First-principles data

[GGA-PBEsol] Au3Pd (Pmmn): ΔE_f = -0.07 eV/atom; vs measured: Au3Pd (alloy, Fm-3m): formation enthalpy = -32 kJ/mol, or -0.082 eV/atom (298 K, direct reaction calorimetry)
[GGA-PBE] ordered SrZr0.5Ti0.5O3 (Fm-3m), -1% equibiaxial strain in (111): calculated bandgap energy = 2.44 eV
[GGA-PBE] matlockite-type BaFI (P4/nmm): mean atomic volume = 30.1 A^3/atom; vs measured: volume = 28.74 Å³/atom (diffraction)
[GGA-PBE] GeO8Ti2Zr (P3), at a pressure of 8 GPa: mean atomic volume = 18.0 A^3/atom